Computed values

Crystal & Symmetry & Case & experiment & Functional & Volume [Å^3/atom] \\
\hline
cesium silver phosphide Cs3Ag3P2 & R-3m & - & - & HSE06 & 32.6 \\
titanium tantalum aluminum silicide Ti3Ta2Al12Si3 & I-4m2 & non-spin-polarized & - & PBE & 15.4 \\
thallium molybdenum chloride Tl3MoCl5 & C2 & - & - & r2SCAN & 30.3 \\
K2Na13Bi5 & Immm & - & - & r2SCAN+rVV10 & 28.2 \\
dicesium telluride & Pnma & - & - & r2SCAN & 53.2 \\
copper divanadate & C2/m & - & Cu2V2O7 (Fdd2): volume 12.71 Å³/atom (diffraction) & PBEsol & 14.7 \\
Pa-Sc-Zr-Pt compound Pa2Sc2ZrPt5 & Cmcm & non-spin-polarized & - & r2SCAN & 20.2 \\
gallium vanadium fluoride GaVF6 & R-3 & - & - & r2SCAN+rVV10 & 11.5 \\